Calculations on an isolated sheet of CrPS4 with DFT (LDA) yield a VBM depth below vacuum of 5.9 eV.
With DFT-PBE, we obtain for hexagonal VZnNa2O4 (space group P-6m2) a net magnetization of 0.0 μ_B/atom.
Calculations on tetragonal ordered Cs0.5Rb0.5MnF4 (space group P4/nmm) with PBE+U yield a unit cell dimension a of 7.986 Å and a c lattice constant of 6.266 Å.
Calculations on orthorhombic ordered In0.5Al0.25Ga0.25Sb0.5As0.5 (space group Fmm2) with DFT-r2SCAN yield a calculated energy gap of 0.3 eV.
Calculations on trigonal ordered ZnS0.5Se0.5 (space group P3m1) (P3m1 site ordering, fraction of unlike pairs = 38%) with DFT-PBE (remark: doubtful: it includes the strain energy of another functional's geometry) yield a formation energy per atom of -0.7 eV atom⁻¹.
With DFT-PBEsol, we obtain for Sc3Y3AlN7 (space group Cm) a formation energy per atom of -1.8 eV atom⁻¹.
With SCAN, we obtain for monoclinic Si3CGe2 (space group Cm) a density of states within about 0.4 eV of the Fermi energy of 0.115 states/eV per atom.
Calculations on 3C-SiC (space group F-43m) ((001)-plane biaxial strain: +4.5%) with DFT-PBEsol (remark: without LO-TO splitting) yield a maximum zone-center phonon frequency (no LO-TO splitting) of 735 cm⁻¹. Measurements on unstrained SiC (3C (zinc blende), F-43m) find a highest zone-centre phonon of 797.5 cm⁻¹ (292 K, FTIR reflectance).
With GFN1-xTB (tight binding), we obtain for monoclinic ordered Ge0.875Si0.125 (space group C2/m) ((001)-plane biaxial strain: +0.5%) a volume per atom of 24 Å³ per atom.
Calculations on monoclinic Ru5Nb2Ti3 (space group P2/m) (uniaxial strain ε = +1.6% along [100]) with DFT-PBEsol yield a density of states within about 0.2 eV of the Fermi energy of 0.692 states/eV per atom, a strain energy of 2.749 meV atom⁻¹ and a uniaxial stress (tension positive) of 4.037 GPa.
With DFT-PBE, we obtain for hexagonal VC (space group P63/mmc) (atoms initially in the NiAs-type arrangement) a DOS(EF) of 0.780 states/eV per atom, an average vF of 2.673 10⁵ m/s and a ΔE relative to the B1 phase of 238.1 meV atom⁻¹.
With DFT (LDA), we obtain for rhombohedral In3ScO6 (space group R3) an average electron effective mass of 0.26 m0.